DFT results

compound; space group; system; functional; volume [Å³ per atom]; measured
Sc₂Fe₁₇C₃; R3̄m; -; PBEsol; 11; -
wurtzite ZnS; P6₃mc; under biaxial strain of -0.8% in the (0001) plane; revPBE; 20; unstrained ZnS (P63mc): volume = 19.81 Å³/atom (diffraction)
TiTaAgCu₂; I4mm; -; r2SCAN; 15; -
MgAuAl; F4̄3m; -; MACE-MPA-0 (machine-learned potential); 20; -
HfZr₃O₈; Pmm2; under biaxial strain of +1% in the (010) plane; PBEsol; 11; -
Nb₂VN₃; C2/m; -; r2SCAN; 10; -
BiSbSe₂I₂; P2₁/m; -; PBE+D3(BJ); 31; -
Cu₂TlSe₂O₁₀; C2/m; under biaxial strain of +3% in the (001) plane; PBEsol; 15; -